First-principles data

Q: What does PBE give for rhombohedral Fe3O6Te (#146)?
A: The crystallographic density D_x is 5.720 g/cc, the avg. NN distance r_NN is 2.008 Å, the lattice parameter a is 5.294 Å, the c-axis lattice parameter is 14.03 Å and the average nearest-neighbor distance at the 6-coordinate Fe site is 2.091 Å.

Q: What does MACE-MPA-0 (machine-learned potential) give for cubic perovskite potassium zinc trifluoride (-1.6% uniaxial strain along [001])?
A: The volume per atom is 14 Å3/atom.
In the lab, unstrained KZnF3 (Pm-3m) shows a volume of 13.29 Å³/atom (diffraction).

Q: What does MACE-MPA-0 (machine-learned potential) give for trigonal HfMo2N4W (#156) (at 7.5 GPa)?
A: The volume per atom is 10 Å3/atom.

Task: estimate the PBE result for trigonal AlAs2Ga2Sb (#156).
Answer: polycrystalline shear modulus in the Voigt-Reuss-Hill approximation 34.01 GPa, VRH Young's modulus 84.78 GPa, elastic constant C11 105.4 GPa, elastic constant C12 34.94 GPa, elastic constant C13 26.20 GPa and elastic constant C33 116.2 GPa